SbIn₃O₆ (No. 11) / SevenNet-l3i5+D3(BJ) (machine-learned potential) / lowest optical phonon at the zone centre (negative if imaginary): -99.65 cm⁻¹
CaHgGe (P63mc) / HSE06 (remark: doubtful: it includes the strain energy of another functional's geometry) / energy of formation: -0.50 eV/atom
Cu3Ag3Sn2Sb2 (Pm) / LDA (remark: doubtful) / density of states within about 0.2 eV of the Fermi level: 0.375 states/eV per atom
Cs2NaScCl6 double perovskite (Fm-3m), on the lattice of Cs2NaTbCl6 / PET-OMat-S (machine-learned potential) / shear modulus (Hill average): 7.25 GPa / Young's modulus (Hill average): 18.13 GPa / elastic constant C11: 20.43 GPa / elastic constant C12: 7.95 GPa / elastic constant C44: 8.01 GPa / Poisson's ratio (Hill average): 0.251
Al₂GeTe (No. 122), under 4 GPa / evGW0@PBEsol / calculated band gap: 1.48 eV
RhCaP (No. 131) / PBEsol / density of states within about 0.2 eV of the Fermi level: 0.573 states/eV per atom
CoRuIrMgC (No. 47) / MACE-MPA-0 (machine-learned potential) / shear modulus (Hill average): 101.5 GPa / Young's modulus (Hill average): 262.1 GPa / Poisson's ratio (Hill average): 0.292 / longitudinal speed of sound in a polycrystal: 5.770 km/s / transverse speed of sound in a polycrystal: 3.130 km/s / elastic Debye temperature: 448.5 K
CuAu-I-type MnPt, under uniaxial strain of +2.25% in the [100] direction / MS-PBEl / net moment: 0.00 μB/atom
Tl₄Se₅Te (No. 87) / revTPSS / density of states within about 0.2 eV of the Fermi level: 0.539 states/eV per atom
InK₄BrCl₄ (No. 8), ε_biax = +1.2% in the (001) plane / SOGGA / hole mass (harmonic mean over directions): 0.990 m_e
Sn₂InNi₆ (No. 12) / PBEsol / density of states within about 0.2 eV of the Fermi level: 0.714 states/eV per atom
C₄H₆N₆O₃ (No. 15) / HSE06+D3 / lattice constant a: 12.76 Å / lattice constant b: 8.730 Å / lattice constant c: 7.101 Å / density: 1.683 g/cm³ / mean distance to the nearest neighbour: 1.144 Å / β of the conventional cell: 111.8 °; vs experiment: a = 12.844, b = 8.919, c = 6.988 Å (100 K, X-ray diffraction, on the paper's own axes)
MoTiSiC₃ (No. 156) / r²SCAN / lattice constant a: 3.279 Å / lattice constant c: 15.62 Å / density: 4.749 g/cm³ / mean distance to the nearest neighbour: 1.954 Å
TiFeN (P4/nmm) / SevenNet-l3i5 (machine-learned potential) / energy of formation: -1.04 eV/atom
C₂H₈FNOGe (No. 2), under 4.5 GPa / HSE06+D3 / density: 2.356 g/cm³ / mean distance to the nearest neighbour: 1.277 Å / mean distance from the F site to its 2 nearest neighbours: 2.022 Å
Tb₃TlRb₂S₆ (No. 12), under 0.5 GPa / HSE06 / net moment: 1.50 μB/atom
Ca3LaNP2 (Immm) / r2SCAN+rVV10 / mean electron mass: 0.35 m_e
Sn₂PdBa (No. 15) / r²SCAN / shortest distance from Pd to another atom: 2.685 Å
GaNiAgSc (No. 164) / PET-OMat-S (machine-learned potential) / shear modulus (Hill average): 39.97 GPa / Young's modulus (Hill average): 105.9 GPa / energy relative to the P63mc structure: 4.19 meV/atom / Poisson's ratio (Hill average): 0.325 / longitudinal speed of sound in a polycrystal: 4.713 km/s / transverse speed of sound in a polycrystal: 2.399 km/s
rutile VO2 (P42/mnm) / PBEsol / volume: 9.6 Å³/atom; vs experiment: volume 9.77 Å³/atom (diffraction)
ZrTeSe (No. 164), with the lattice vectors of PdTeSe / r2SCAN+D3(BJ) / elastic constant C33: 197.7 GPa / elastic constant C44: 84.65 GPa / Poisson's ratio (Hill average): 0.357
Cu₅PdP (No. 123) / PET-OMat-S (machine-learned potential) / bulk modulus: 132 GPa
AgCaSe₂ (No. 123) / r2SCAN-L / density of states within about 0.2 eV of the Fermi level: 0.401 states/eV per atom / mean Fermi velocity: 5.723 10⁵ m/s
TaHfS₂Se₂ (No. 12), ε_biax = -2.25% in the (100) plane / r2SCAN+D3(BJ) / density of states within about 0.2 eV of the Fermi level: 0.313 states/eV per atom / energy relative to the unstrained cell: 13.31 meV/atom / mean in-plane stress, positive in tension: -4.375 GPa
C₁₄H₈ClNO₂ (No. 19), under 3 GPa / MACE-MPA-0+D3(BJ) (machine-learned potential) (remark: doubtful: it relaxed to a cell whose proportions differ from the given one's by over 8%) / volume: 9.6 Å³/atom; vs experiment: C14H8ClNO2 (P212121) at ambient pressure: volume 10.99 Å³/atom (294 K, diffraction)
MnPt2Co3 (C2/m) / PET-OMat-S (machine-learned potential) / volume: 12.0 Å³/atom
In2AlSe4 (I-4), +1.5% biaxial strain in the (001) plane / r²SCAN / strain normal to the (001) plane: -2.597 %
Zn₃Mn₂Zr (No. 123) / PBEsol (remark: not the ground state; doubtful) / lattice constant c: 9.423 Å
AgSbF6 (Fm-3m) / LDA / energy of formation: -2.14 eV/atom
CrAgLiO₄ (No. 82), under uniaxial strain of +3.6% in the [001] direction / LDA / volume: 13.6 Å³/atom
Fe₃CrNb₂ (No. 194), under uniaxial strain of -1.2% in the [0001] direction / PET-OMat-S (machine-learned potential) / energy relative to the unstrained cell: 1.217 meV/atom / uniaxial stress, positive in tension: -2.549 GPa
VFe2Ni3 (P4/mmm) / PBEsol / density of states within about 0.2 eV of the Fermi level: 0.765 states/eV per atom / spin polarisation near the Fermi level: -6.75 % / largest spin moment on one atom: 2.460 μB